tetragonal titanium niobium silicide Ti₂NbSi₂ (space group P4/mbm, No. 127), uniaxial [110] strain of +3% | HSE06 hybrid DFT | volume 15.4 Å³/atom
tetragonal TiAuAg₂ intermetallic (space group I4/mmm, No. 139) | PET-OMat-S (machine-learned potential) | volume 17.2 Å³/atom
tetragonal magnesium zinc selenide MgZnSe₂ (space group P4̄m2, No. 115) | PET-OMat-S (machine-learned potential) | volume 25.3 Å³/atom
trigonal gold tin arsenide AuSnAs (space group P3m1, No. 156) | DFT (PBEsol) | volume 21.4 Å³/atom
tetragonal rubidium tetrachlorozincate (Rb₂ZnCl₄) (space group I4/mmm, No. 139) | BEEF-vdW | volume 30.3 Å³/atom [experiment: Rb2ZnCl4 (Pnma): volume 30.21 Å³/atom (diffraction)]
orthorhombic AlB₂N₃ (space group Imm2, No. 44) | PET-OMAD-S (machine-learned potential) | volume 7.3 Å³/atom
monoclinic mercury thallium lead chloride HgTl₂PbCl₄ (space group C2/m, No. 12) | SOGGA | volume 28.9 Å³/atom
hexagonal MoZr₅C₂N₄ (space group P6̄m2, No. 187) | r²SCAN+SOC | volume 12.0 Å³/atom
tetragonal LaHfPd₂ intermetallic (space group P4/mmm, No. 123) | r2SCAN meta-GGA (remark: doubtful) | volume 21.2 Å³/atom
trigonal ScAg₂CsP₂O₈ (space group P3̄m1, No. 164) | DFT-LDA | volume 13.1 Å³/atom
rhombohedral dizirconium carbide (Zr₂C) (space group R3̄m, No. 166) | mBEEF | volume 17.2 Å³/atom
rhombohedral tungsten carbide W₃C₂ (space group R3̄c, No. 167) | r2SCAN meta-GGA | volume 11.7 Å³/atom
rhombohedral MnFe₂Zn₄ intermetallic (space group R3̄m, No. 166) | DFT (PBEsol) | volume 12.3 Å³/atom
tetragonal strontium titanium niobium oxide Sr₂TiNbO₆ (space group I4/m, No. 87), uniaxial [110] strain of +3% | DFT (PBEsol) | volume 12.6 Å³/atom
orthorhombic aluminum germanide AlGe (space group Cmc2₁, No. 36) | DFT-LDA | volume 20.8 Å³/atom
rhombohedral calcium lutetium tin oxide CaLu₂SnO₆ (space group R3, No. 146) | DFT (PBEsol) | volume 13.4 Å³/atom
MgInNO (space group Pmc21) | HSE06 hybrid DFT | volume 13.9 Å³/atom
cubic Na₃SeF (space group Pm3̄m, No. 221) | DFT-LDA | volume 17.0 Å³/atom
tetragonal AgPdCuSn intermetallic (space group I4̄m2, No. 119) | r2SCAN meta-GGA | volume 16.2 Å³/atom
orthorhombic strontium peroxide (SrO₂) (space group Cmcm, No. 63) | r2SCAN meta-GGA | volume 17.4 Å³/atom [experiment: SrO2 (I4/mmm): volume 13.76 Å³/atom (diffraction)]
CrB-type nickel monoboride | DFT-LDA | volume 7.6 Å³/atom [experiment: volume 8.02 Å³/atom (diffraction)]
tetragonal Cs₂SCl₄IBr (space group I4mm, No. 107) | r2SCAN meta-GGA | volume 33.1 Å³/atom
Ta4Nb3 (space group P6/mmm), -3.6% biaxial strain in the (0001) plane | MACE-MPA-0 (machine-learned potential) | volume 18.1 Å³/atom
rhombohedral Bi₂SeS (space group R3m, No. 160) | r2SCAN meta-GGA | volume 26.3 Å³/atom